When Zn5Se2Te3 (I-4m2) is calculated with PET-OMAD-S (machine-learned potential) (remark: without LO-TO splitting), the maximum zone-center phonon frequency (no LO-TO splitting) is 219 cm⁻¹. When monoclinic ordered Cs0.5Rb0.5H2N (Pm, #6) (-1.5% biaxial strain in the (001) plane) is calculated with GGA-PBEsol, the strain-induced change in total energy is 0.559 meV per atom and the half-trace of the in-plane stress tensor (compression negative) is -0.383 GPa. We ran optPBE-vdW on monoclinic ordered Al0.5In0.5Se2 (C2/m, #12) (remark: doubtful: the cell and its end members may not have kept one structure) and found that its enthalpy of mixing ΔH_mix from the C2/m end members InSe2 and AlSe2 is 21.66 meV per atom. We ran PBEsol+DMFT on tetragonal Nb3Zn2 (I4/mmm, #139) and found that its calculated VBM–CBM gap is 0.00 eV. We ran PET-MAD-S 1.6 (machine-learned potential) on tetragonal Al2GeTe (I-42d, #122) (+1.5% shear strain between [100] and [001]) and found that its strain-induced change in total energy is 0.747 meV per atom and its shear stress τ is 0.616 GPa. We ran GGA-PBEsol on Ag4Zn2SnGeS8 (P1) and found that its effective mass of electrons is 0.12 mₑ. We ran GGA-PBEsol on tetragonal SrAg2Te2 (I4/mmm, #139) and found that its ΘD (elastic) is 168.2 K. We ran GGA-PBEsol on MgCdSn2P2As2 (P1) (+3% uniaxial strain along [100], other dimensions held) and found that its calculated Eg^dir is 0.265 eV. When monoclinic YSc2In3S6 (C2/m, #12) is calculated with SevenNet-0 (machine-learned potential) (remark: without LO-TO splitting), the maximum zone-center phonon frequency (no LO-TO splitting) is 252 cm⁻¹. When tetragonal Au4Si (I-42m, #121) is calculated with WC, the calculated VBM–CBM gap is 0.00 eV. When triclinic AuInTe2 (P1, #1) is calculated with PET-OMAD-S (machine-learned potential), the Hill-averaged shear modulus GH is 12.15 GPa, the aggregate Young's modulus Y (VRH) is 31.46 GPa, the Voigt-Reuss-Hill Poisson ratio ν_VRH is 0.295, the vL (polycrystal) is 2.293 km/s, the transverse elastic wave velocity in the polycrystal is 1.237 km/s and the ΘD (elastic) is 132.8 K. We ran MACE-MPA-0 (machine-learned potential) on tetragonal ordered Mg0.2Hg0.4Zn0.4Se (I-4m2, #119) and found that its C44 is 24.79 GPa, its Voigt-Reuss-Hill Poisson ratio ν_VRH is 0.335, its vL (polycrystal) is 3.455 km/s, its transverse elastic wave velocity in the polycrystal is 1.722 km/s and its ΘD (elastic) is 191.4 K. When MoCuAl2 (P4/mmm) is calculated with GGA-PBEsol, the compression modulus is 162 GPa. We ran r²SCAN on tetragonal Nb5In (P4/mmm, #123) and found that its (ρλ)_c is 16.51 10⁻¹⁶ Ω m². We ran r²SCAN on hexagonal LaPdSi (P-6m2, #187) (-1.2% uniaxial strain along [1-100]) and found that its lowest optical phonon frequency at Γ (imaginary shown as negative) is 92.58 cm⁻¹. We ran r²SCAN on chalcopyrite AgInTe2 and found that its compression modulus is 44 GPa. When it is measured, the bulk modulus is 34.01 GPa (powder). We ran TM on Al4C2SSe (I-4) (+3.6% shear strain between [100] and [001]) and found that its strain-induced change in total energy is 5.945 meV per atom and its shear stress τ is 3.384 GPa. When MgHgTe2 (Pmn21) is calculated with HSE, the calculated VBM–CBM gap is 1.29 eV. When orthorhombic BaSbAs (Amm2, #38) is calculated with r²SCAN, the calculated VBM–CBM gap is 0.00 eV. When cubic NaKTe (F-43m, #216) is calculated with PBEsol on HSE06 bands+SOC, the 300 K electron mobility averaged over x, y and z is 65.04 cm² V⁻¹ s⁻¹. When tetragonal LaRh2Si2N (I4/mmm, #139) is calculated with OFR2, the V/N is 15.7 Å³ per atom. When tetragonal TaVSn2 (I4mm, #107) is calculated with LDA, the electronic DOS in a window of about ±0.2 eV centered on the Fermi energy is 0.930 states/eV per atom and the average electron speed at the Fermi level is 2.953 10⁵ m/s. When PtSeBr2 (P21/m) is calculated with TPSS, the calculated Eg^dir is 1.490 eV. When cubic Laves phase TaCr2 (+1% uniaxial strain along [111]) is calculated with PET-OMAD-S (machine-learned potential), the V/N is 13.5 Å³ per atom. In the lab, unstrained TaCr2 (P63/mmc) shows a volume of 14.11 Å³/atom (diffraction). When monoclinic SnTiO3 (P2_1/m, #11) is calculated with r²SCAN (remark: without LO-TO splitting), the maximum zone-center phonon frequency (no LO-TO splitting) is 792 cm⁻¹. As measured, SnTiO3 (R-3) has a highest zone-centre phonon of 706 cm⁻¹ (powder, 300 K, Raman). When TiZnNi6 (Cmmm) is calculated with r²SCAN, the electronic DOS in a window of about ±0.2 eV centered on the Fermi energy is 1.222 states/eV per atom. When rhombohedral ordered IrPTe0.75S0.25 (R3, #146) (+1.5% biaxial strain in the (0001) plane) is calculated with r2SCAN+D3(BJ), the V/N is 17.9 Å³ per atom. When orthorhombic Ba2Au (Amm2, #38) is calculated with PET-OMat-S (machine-learned potential), the Hill-averaged shear modulus GH is 8.87 GPa, the aggregate Young's modulus Y (VRH) is 22.82 GPa, the Voigt-Reuss-Hill Poisson ratio ν_VRH is 0.287, the vL (polycrystal) is 2.279 km/s, the transverse elastic wave velocity in the polycrystal is 1.246 km/s and the ΘD (elastic) is 115.7 K. We ran GGA-PBEsol on hexagonal ordered EuAg3Al0.5Ga1.5 (P-6m2, #187) and found that its compression modulus is 80 GPa. When rhombohedral MgBe3S2Te2 (R3m, #160) is calculated with r²SCAN, the density is 3.722 g/cm3, the mean NN distance is 2.259 Å, the lattice parameter a is 3.843 Å, the c-axis length is 38.79 Å and the mean distance between the beryllium site and the 4 closest atoms is 2.300 Å. We ran LDA on rhombohedral KLaO2 (R-3m, #166) and found that its V/N is 17.5 Å³ per atom. When KLaO2 (R-3m) is measured, the volume is 18.49 Å³/atom (diffraction). We ran PET-MAD-S 1.6+D3(BJ) (machine-learned potential) on monoclinic Sn3S5Se (Cm, #8) and found that its compression modulus is 39 GPa.